First-principles data

compound; symmetry; case; method; atomic volume [Å^3/atom]; expt.
Ge2Li3; P4/mbm; -; r²SCAN; 16.6; -
HfTaV4; R-3m; ε_biax = -3% in the (11-20) plane; GGA-PBE; 15.5; -
wurtzite GaSb; -; under uniaxial strain of -1% in the [0001] direction; GGA-PBE; 29.8; -
Ge4Si; Imma; ε_biax = -1% in the (010) plane; GFN1-xTB (tight binding); 23.6; -
double perovskite AlO6SbSr2; -; -; PET-MAD-S 1.6+D3(BJ) (machine-learned potential); 11.6; -
Ta5MoN6; P-6m2; +1.2% biaxial strain in the (0001) plane; vdW-DF-C09; 10.8; -
Pb6SSe2Te3; C2/m; -; PET-OMAD-S (machine-learned potential); 30.4; -
high quartz (O2Si); -; -; GGA-PBE; 14.0; volume 13.23 Å³/atom (diffraction)
zinc-blende CdSe; F-43m; -; r²SCAN; 28.7; CdSe (P63mc): volume 28.05 Å³/atom (diffraction)
Br4GeSr4; P-43m; -; GGA-PBEsol; 39.8; -
BaSr2Ti3O9; P-3m1; -; MACE-MPA-0 (machine-learned potential); 12.6; -
NiTa2; Fm-3m; -; r²SCAN; 17.3; NiTa2 (I4/mcm): volume 15.69 Å³/atom (diffraction)
As3In4P; Fmm2; -; PET-MAD-S 1.6 (machine-learned potential); 27.7; -
Pb2FeHgO4; P4/mmm; -; GGA-PBEsol; 16.7; -
AlCu3In2O6; C2/m; ε_biax = +3% in the (010) plane; MACE-MPA-0 (machine-learned potential); 13.4; -
Ga3InP4; Cm; ε_biax = +3.6% in the (100) plane; GFN1-xTB (tight binding); 24.3; -
MoN3W2; P-6m2; ε_biax = +2% in the (0001) plane; r²SCAN; 10.4; -
AlC4SiTi6; P-6m2; -; r2SCAN+D3(BJ)-ATM; 12.2; -
La; Im-3m; -; r²SCAN; 38.5; La (Fm-3m): volume 37.03 Å³/atom (diffraction)
H5K3Zn; I4/mcm; ε_biax = +0.75% in the (100) plane; GGA-PBEsol; 16.6; unstrained H5K3Zn (I4/mcm): volume 17.83 Å³/atom (diffraction)
KNbO3; P4mm; -; PBE+D3(BJ); 13.1; volume 12.98 Å³/atom (diffraction)
γ-O7Si2Y2; P21/c; -; GGA-PBEsol; 12.8; O7Si2Y2 (C2/m): volume 12.92 Å³/atom (280 K, diffraction)
CO6Si2; C222; -; GGA-PBEsol; 11.7; -
MgZnSe2; P63mc; +1.2% biaxial strain in the (0001) plane; PET-MAD-S 1.6 (machine-learned potential); 24.9; -